Simulation summary

At the rev-vdW-DF2 level, an As_Se center (next to 3 Nb) in NbVSe2S2 (space group P3m1) (site fraction 1/8) (remark: doubtful) shows a net spin moment of the cell of 2.672 μB.
At the DFT-r2SCAN level, a thin (110)-oriented layer of potassium hexafluorosilicate (thickness t ≈ 12 Å) shows an electron affinity of 1.01 eV.
At the SevenNet-0 (machine-learned potential) level, In3PAsSb (space group Imm2) (remark: without LO-TO splitting) shows a highest zone-center phonon of 274 cm⁻¹.
According to DFT-PBEsol, the (010) surface of MgCdZn2O4 (space group Cm) (6.6 Å film) has a mean distance to the nearest neighbour of 1.937 Å, a distance between the film's outermost nuclei of 5.252 Å and a shortest distance between two atoms of 1.874 Å.
According to DFT-PBEsol, SiGe (space group Pmma) (+3% biaxial strain in the (010) plane ({110} of the parent cubic lattice)) has a lattice constant a of 4.044 Å, a lattice constant b of 3.882 Å and a lattice constant c of 5.720 Å.
At the DFT-PBE level, the (11-20) face of SiTiN2 (space group R-3m) (thickness t = 5.6 Å) shows a work function of 4.09 eV.
At the DFT-PBE level, PtNa4O4 (space group I4/m) shows a volume of 13.7 Å³ per atom.
At the PBE+D3(BJ) level, In6Se3TeS2 (space group Cm) shows a volume of 29.4 Å³ per atom.
At the PET-OMAD-S (machine-learned potential) level, Sn2Cu2AgAuPd2 (space group Pm) shows a formation energy of -0.20 eV per atom.
At the DFT-HSE06 level, tungsten trioxide (space group P2_1/c) shows a calculated widest gap near the Fermi level of 2.701 eV and a calculated gap between filled and empty levels of 2.701 eV. When WO3 (phase not stated) is measured, the band gap is 2.7 eV (indirect, approximate).
At the MACE-MPA-0 (machine-learned potential) level, NiCoFe (space group P2/m) shows a shear modulus (Hill average) of 55.49 GPa and a Young's modulus (Hill average) of 150.4 GPa. In the lab, NiCoFe (fcc, Fm-3m) shows a shear modulus of 62.1 GPa and a Young's modulus of 162.3 GPa (tensile test).
At the DFT (LDA) level, Ni5Fe3B4 (space group Pm) (remark: doubtful: it includes the strain energy of another functional's geometry) shows an energy of mixing from Ni2B and Fe2B in the I4/mcm structure of 59.37 meV/atom.
According to DFT-PBE, the (100) surface of CaMn2Ge2 (space group I4/mmm) (3.9 Å film) (remark: doubtful: it includes the strain energy of another functional's geometry) has a surface energy of 1.45 J/m².
At the r2SCAN+SOC level, IrTi5Hf2Si8 (space group Pm) shows a density of states within about 0.4 eV of the Fermi level of 0.440 states/eV per atom.
At the DFT-r2SCAN level, the (100) face of Zn5S2Se2Te (space group Imm2) (thickness t = 6.0 Å) shows an ionization energy of 5.40 eV.
According to PW91, the (11-20) face of 3R-copper indium oxide (thickness t = 10.1 Å) (remark: doubtful: it includes the strain energy of another functional's geometry) has a surface energy of 0.83 J/m².
At the DFT-r2SCAN level, hafnium germanate (space group C2/m) (remark: doubtful) shows a hole mass (harmonic mean over directions) of 2.384 m_e.
According to HSE06@PBE, the (001) face of beta-TaNO (thickness t = 10.3 Å) has a calculated smallest direct gap of 3.170 eV. Experimentally, bulk TaNO (P21/c) has a smallest direct gap of 2.67 eV (powder, optical).
At the r2SCAN+D3(BJ) level, a sheet of Ga4Se3S (space group Cm) (1 layer) (remark: doubtful) shows a hole mass (harmonic mean over directions) of 3.009 m_e.
According to DFT-PBE, the (001) face of NaCl-type thallium bromide (thickness t = 13.5 Å) has a mean distance to the nearest neighbour of 3.204 Å, a distance between the film's outermost nuclei of 10.08 Å and a shortest distance between two atoms of 3.193 Å.
At the DFT (LDA) level, a neutral Vac_O center in manganese(II) oxide (space group R-3m) (28-atom supercell) shows a net spin moment of the cell of 0.000 μB and a largest spin moment on one atom of 4.600 μB.
At the DFT (LDA) level, Zn5CdS3O3 (space group P3m1) (remark: doubtful) shows an elastic constant C44 of 21.44 GPa, a Poisson's ratio (Hill average) of 0.380, a longitudinal speed of sound in a polycrystal of 5.196 km/s, a transverse speed of sound in a polycrystal of 2.285 km/s and an elastic Debye temperature of 308.0 K.
At the DFT-PBE level, the (010) face of TiGeO4 (space group Cmmm) (thickness t = 6.5 Å) shows a mean distance to the nearest neighbour of 1.858 Å, a distance between the film's outermost nuclei of 6.023 Å and a shortest distance between two atoms of 1.805 Å.
At the revTPSS level, an ultrathin sheet of SnSSe (space group P3m1) (3L) (remark: doubtful) shows an electron affinity of 5.23 eV.
At the DFT (LDA) level, a sheet of WMoTe4 (space group Pmn21) (2 layers) shows a density of states within about 0.2 eV of the Fermi level of 0.239 states/eV per atom.
According to DFT (LDA), a B_Si center in α-quartz silica (space group P3_221) (site fraction 1/9) has a net spin moment of the cell of 1 μB and a largest spin moment on one atom of 0.182 μB.
At the WC level, the (110) face of TlCsClI (space group P4mm) (thickness t = 10.3 Å) (remark: doubtful: it includes the strain energy of another functional's geometry) shows a surface energy of 0.10 J/m².
According to DFT-PBE, NiPdGe2 (space group Pmn2_1) has a lowest optical phonon at the zone centre (negative if imaginary) of 81.70 cm⁻¹.
At the DFT-PBEsol level, an O_H center in epsilon-titanium hydride (x_O = 25%) shows a density of states within about 0.4 eV of the Fermi level of 0.374 states/eV per atom.
At the DFT-r2SCAN level, titanium dioxide (space group P3_121) shows a calculated smallest direct gap of 3.989 eV. As measured, TiO2 (anatase, I41/amd) has a smallest direct gap of 3.5 eV.
According to PET-OMat-S (machine-learned potential), the (11-20) face of InNbTiC (space group P-6m2) (thickness t = 7.9 Å) has a surface energy of 2.11 J/m².
According to LAK, the (110) face of indium antimonide (thickness t = 9.2 Å) has a calculated smallest direct gap of 1.122 eV. Experiment gives bulk InSb (sphalerite, F-43m) a band gap of 0.17 eV (300 K, direct).